compound  symmetry  case  functional  remark  calculated band gap [eV]  expt.
Gd4Te7  P2  -  r2SCAN+rVV10  -  0.24  -
orthorhombic PdS2  -  -  r2SCAN+rVV10  -  0.07  band gap 0.7 eV
orthorhombic MgBeSe2  Pna2_1  -  HSE06  -  4.13  -
trigonal La2GeCl2  P-3m1  -  r2SCAN  -  0.64  -
cubic Cs2AgNdBr6  Fm-3m  -  r2SCAN+rVV10  4f levels left out  3.79  -
monoclinic Ca2InPN4  P2_1  start: r²SCAN  GW (G0W0 from r2SCAN)  -  3.19  -
tetragonal AgZn2InTe4  I-42m  -  HSE06  -  1.53  -
tetragonal La2SnSe  I4_1/amd  -  r2SCAN  -  0.00  -
Ag2MgGeSe4  I-4  -  HSE06  -  1.60  -
Cd2Ge2Sb3P  C2  -  HSE06  -  0.44  -
cubic SrIn5O8  F-43m  -  r2SCAN  -  0.00  -
trigonal LiNb2Te4  P3m1  -  r2SCAN+rVV10  -  0.00  -
tetragonal BaCuSF  P4/nmm  -  HSE06  -  2.83  band gap 3.2 eV (P4/nmm, 298 K, bulk, undoped)
monoclinic TlIn5S6  P2_1/m  -  r2SCAN  -  1.35  -
trigonal WTeSe  P-3m1  -  HSE06  -  1.17  -
tetragonal RuIn3  P4_2/mnm  -  DD-r2SCANH with spin-orbit coupling  -  0.55  -